Simulation summary

Task: estimate the PBEsol result for Ga3P2As in I-4m2 (-1% biaxial strain in the (001) plane) (remark: without LO-TO splitting).
Answer: maximum zone-center phonon frequency (no LO-TO splitting) 369 cm⁻¹

In the lab, Sb2Se3 (Pnma) shows a band gap of 1.18 eV (298 K).
Q: What does HSE06 give for Sb2Se3 in P21/m?
A: The calculated E_gap is 0.3 eV.

Task: estimate the HSE06 result for K2NiF4-type barium orthostannate (under uniaxial strain of +4.5% in the [100] direction).
Answer: calculated E_gap 4.2 eV

Task: estimate the M05-2X result for BaCaIn2AsP in C2/m.
Answer: calculated lowest direct bandgap 2.440 eV

Q: What does HISS give for AlZr2 in I4/mcm, no. 140 (remark: without LO-TO splitting)?
A: The maximum zone-center phonon frequency (no LO-TO splitting) is 376 cm⁻¹.

Q: What does EV93 give for AlCaNaH6 in F-43m, no. 216 (in the unit cell of NaSrAlH6)?
A: The average high-frequency dielectric constant is 3.529, the static refractive index n(0) averaged over directions is 1.879 and the extraordinary minus ordinary refractive index is 0.000.

As measured, BaSi2 (P6/mmm) has a volume of 26.87 Å³/atom (diffraction).
Q: What does AM05 give for BaSi2 in P6/mmm?
A: The volume per atom is 24 Å³/atom.

Task: estimate the PET-OMAD-S (machine-learned potential) result for RuY2Si2 in P4/mbm, no. 127 (remark: without LO-TO splitting).
Answer: maximum zone-center phonon frequency (no LO-TO splitting) 397 cm⁻¹

Q: What does r²SCAN give for OsKCsO4 in I-4, no. 82?
A: The low-frequency dielectric constant is 5.

Task: estimate the r²SCAN result for AuAg3Ca2 in R-3m, no. 166 (in the unit cell of Ca2Pd3Au).
Answer: D(E) averaged from about 0.2 eV below to about 0.2 eV above E_F 0.561 states/eV per atom

Q: What does PET-MAD-S 1.6 (machine-learned potential) give for stannite copper cadmium tin sulfide in I-42m, no. 121 (under uniaxial strain of +3.6% in the [100] direction)?
A: The volume per atom is 21 Å³/atom.

Task: estimate the LDA result for rock-salt ZrN in Fm-3m (+3% biaxial strain in the (111) plane).
Answer: product of resistivity and electron mean free path in the ab plane 6.980 10⁻¹⁶ Ω m², bulk resistivity × MFP, c direction 6.768 10⁻¹⁶ Ω m², elastic strain energy 27.16 meV per atom and average in-plane normal stress (+ tensile, − compressive) 12.99 GPa

Q: What does rev-vdW-DF2 give for AlBN2 in Cm, no. 8?
A: The calculated E_gap is 2.9 eV.

Task: estimate the PBEsol result for Zn3Hg2STe4 in R3m, no. 160 (in the unit cell of Cd2Zn3STe4) (remark: doubtful: differences from other cells or methods may come from unequal k-meshes, smearings or other settings; without LO-TO splitting).
Answer: maximum zone-center phonon frequency (no LO-TO splitting) 301 cm⁻¹

Q: What does PBEsol give for CdY4La in P4/mmm, no. 123?
A: The D(E) averaged from about 0.2 eV below to about 0.2 eV above E_F is 1.436 states/eV per atom, the modulus of rigidity (Hill average) is 23.33 GPa, the Young's modulus (Voigt–Reuss–Hill average) is 59.24 GPa, the c11 is 75.48 GPa, the c12 is 18.21 GPa and the c13 is 35.78 GPa.

Task: estimate the LDA result for Mn2YSiP in I4mm, no. 107.
Answer: D(E) averaged from about 0.2 eV below to about 0.2 eV above E_F 0.577 states/eV per atom, spin polarization near E_F -17.34 % and highest spin moment of any atom 1.760 Bohr magnetons